MgCd3S2Te2 (R3m, no. 160) / DFT-PBE / computed lowest direct band-gap energy E_dir 0.285 eV
In2Al4As3P3 (P3m1, no. 156) / GFN1-xTB (tight binding) / average volume per atom 22.9 Å³/atom
CsAl3 (F222, no. 22), tin incorporated on the aluminum sublattice (Sn_Al) (4-fold site), 1 of 18 replaced / DFT-PBE / energy of substitution -0.26 eV
alpha-cristobalite GeO2 (P41212) / DFT-HSE06 / computed VBM–CBM gap 5.12 eV [observed: GeO2 (rutile, P42/mnm): band gap 4.68 eV (10 K, optical absorption)]
WMo3S8 (Cm, no. 8), free-standing 2D crystal, 1-layer / r²SCAN+rVV10 / computed lowest direct band-gap energy E_dir 1.830 eV
FeTeS (Pmn2_1, no. 31), (100) slab, film 7.2 angstroms in thickness / AM05 (remark: doubtful) / work function Φ 4.71 eV
TiSiC2 (P6_3mc, no. 186), (11-20) slab, film 4.8 angstroms in thickness / DFT-PBEsol / electron affinity χ 4.15 eV
TaWMo (I4mm), (100) surface, 7.9 Å film / DFT-PBEsol / mean nearest-neighbour distance 2.628 Å / film thickness t from the outermost nuclear positions 6.330 Å / shortest interatomic distance d_min 2.526 Å
SbPbAsO6 (P312, no. 149) / MACE-MPA-0 (machine-learned potential) / stiffness matrix element C44 35.89 GPa / Poisson's ratio νH in the Hill approximation 0.294 / polycrystalline longitudinal sound velocity 5.007 km s⁻¹ / transverse wave speed cT in a polycrystalline solid 2.703 km s⁻¹ / Debye temperature from elastic constants 370.3 K
dhcp Al (P63/mmc), (0001) surface, 7.1 Å film / DFT (LDA) (remark: doubtful: it includes the strain energy of another functional's geometry) / surface formation energy 0.95 J/m² [observed: Al (Fm-3m): mean surface energy 0.98 J/m²]
Ru (Fm-3m), (311) surface, 11.5 Å film / DFT-PBE / work function Φ 4.45 eV [observed: Ru (hexagonal close packed, P63/mmc): work function 4.71 eV]
Ge4Se3Te, Ga substituting for Ge (next to 2 Se and 1 Te) in a sheet, 1 in 16 / DFT (LDA) (remark: doubtful) / work function Φ 4.64 eV